Simulation summary

Compound	Space group	System	Method	Remark	Result	experiment
Cu2LaMg	Fm-3m	-	PET-OMat-S (machine-learned potential)	-	volume per atom 20.4 A^3/atom	-
BrI6Na	R-3m	-	HSE	-	theoretical direct band gap 2.108 eV; direction-averaged hole mass mh (harmonic mean) 1.712 m_e	-
MnNi5	P-62m	-2.25% equibiaxial strain in (0001), other strain components zero	HSE	-	theoretical bandgap energy 0.00 eV	-
CdNZr3	Cmcm	-	GGA-PBEsol	-	minimum optical phonon frequency ω_min at the Γ point (imaginary modes negative) 86.52 cm-1	-
CrTe5	Cmcm	-	BEEF-vdW	-	density of states N(E) averaged over approximately EF ± 0.4 eV 0.457 states/eV per atom; spin polarization around the Fermi energy 63.49 %; maximum site-projected spin moment 2.627 μB	-
AlGaN2	C2/m	-	WC	-	direction-averaged hole mass mh (harmonic mean) 0.640 m_e	-
PtS8Sn2W	P2/m	-	SCAN+rVV10	doubtful: it includes the strain energy of another functional's geometry	enthalpy of formation -0.45 eV/atom	-
Y4AsC2Se	P2/m	-	HSE	-	incompressibility 102 GPa	-
S6V2Zn	C2/m	-	PET-OMat-S (machine-learned potential)	doubtful: it includes the strain energy of another functional's geometry	enthalpy of formation -0.55 eV/atom	-
KSe2Sm	R-3m	-	DFT-LDA	-	density of states N(E) averaged over approximately EF ± 0.2 eV 3.132 states/eV per atom; Fermi velocity averaged over the Fermi surface 0.437 10⁵ m/s; spin polarization around the Fermi energy 99.91 %; maximum site-projected spin moment 5.328 μB	-
PbHfO3	Amm2	on the lattice of PbTiO3	HSE	-	theoretical direct band gap 3.768 eV	unstrained PbHfO3 (perovskite, Pbam): band gap 3.4 eV (optical measurement)
C16H8Se3	P2_12_12_1	-	r2SCAN+rVV10	-	enthalpy of formation 0.11 eV/atom	-
GaSr3	P4/mmm	-	HSE	-	minimum optical phonon frequency ω_min at the Γ point (imaginary modes negative) 51.49 cm-1	-
CoPd3	R-3m	at 5 GPa	r²SCAN	-	density of states N(E) averaged over approximately EF ± 0.2 eV 0.850 states/eV per atom; Fermi velocity averaged over the Fermi surface 4.212 10⁵ m/s; spin polarization around the Fermi energy -58.99 %; maximum site-projected spin moment 2.224 μB; local orbital moment on the most magnetic species 0.114 μB	CoPd3 (alloy, Fm-3m) at ambient pressure: ordered moment 2 μB (for Co, neutron diffuse scattering)
AsBeK4P	R3m	-	GGA-PBEsol	-	volume per atom 32.5 A^3/atom	-
NaCl-type plutonium monoantimonide	-	-	GGA-PBEsol	-	enthalpy of formation -0.71 eV/atom	formation enthalpy -150 kJ/mol (298 K)
CN4Si2	Aea2	-1% uniaxial strain parallel to [010]	SevenNet-l3i5 (machine-learned potential)	-	volume per atom 13.4 A^3/atom	-
O6SnSrTi2	R3	at 4 GPa	WC	-	direction-averaged hole mass mh (harmonic mean) 1.132 m_e	-
Au2In	C2/m	-	GGA-PBEsol	-	average Au-site bond length (12 nearest neighbors) 2.987 Å	-
Ag2Au2Sn	P3m1	-	PET-MAD-S 1.6 (machine-learned potential)	without LO-TO splitting	highest-frequency Γ mode without LO–TO splitting 157 cm-1	-
Pt3Ti2	Cmcm	+0.8% uniaxial strain parallel to [001]	r²SCAN	-	lattice parameter a 14.17 Å; lattice parameter b 4.738 Å; length of lattice vector c 4.671 Å; density 14.42 g/cm^3; ⟨dNN⟩ 2.637 Å; minimum first-shell distance around Pt 2.614 Å	-
Mn3MoTe4	P-43m	-	r²SCAN	doubtful	lattice parameter a 6.179 Å; density 5.429 g/cm^3; ⟨dNN⟩ 2.700 Å	-
GeH12SiSr2	R-3m	+1.2% biaxial strain parallel to (0001)	GGA-PBEsol	doubtful	direction-averaged hole mass mh (harmonic mean) 0.577 m_e	-
Au6InSn	Cmmm	-	PET-OMat-S (machine-learned potential)	-	volume per atom 19.8 A^3/atom	-
Be2Cd3Se4Te	R3m	-	r²SCAN	-	enthalpy of formation -0.61 eV/atom	-
Sr2Zr3O8	C2/m	at 12 GPa	HSE	-	longest Zr bond length in the first coordination shell 2.186 Å; relative volume change -8.593 %	-
Ge6NbNi6	P6/mmm	-	HSE	-	density of states N(E) averaged over approximately EF ± 0.4 eV 0.418 states/eV per atom; shear modulus (VRH average) 85.34 GPa; polycrystalline Young's modulus (Hill) 221.1 GPa; elastic stiffness constant C11 270.4 GPa; elastic stiffness constant C12 116.3 GPa; elastic stiffness constant C13 114.3 GPa	-
L12 Al3Pu	-	-	GGA-PBEsol	-	transverse elastic wave velocity in the polycrystal 3.082 km s⁻¹; elastic Debye temperature θD 381.7 K	-
MgSiO3 post-perovskite	Cmcm	-2% biaxial strain in the (001) plane	HSE	-	threshold energy for strong absorption (10 per micrometer) 9.003 eV; reflectance at 589 nm 6.752 %; refractive index at a wavelength of 589 nm 1.702; k (589 nm) 0.000; refractive index at a wavelength of 193 nm 1.819; k (193 nm) 0.000	unstrained MgSiO3 (clinoenstatite, P21/c): refractive index 1.654 (at 589 nm)
B2Co3Sc	P6/mmm	-	r²SCAN	-	lattice parameter a 4.883 Å; length of lattice vector c 2.918 Å; density 6.707 g/cm^3; ⟨dNN⟩ 2.161 Å; minimum first-shell distance around Co 2.029 Å; longest Co bond length in the first coordination shell 2.029 Å	a = 4.889 Å (298 K)
In3MgRh4	Cmmm	-	vdW-DF2	doubtful: it includes the strain energy of another functional's geometry	enthalpy of formation -0.30 eV/atom	-
AuCN (aurous cyanide)	P6mm	-	r2SCAN+D3(BJ)	-	volume per atom 16.4 A^3/atom	-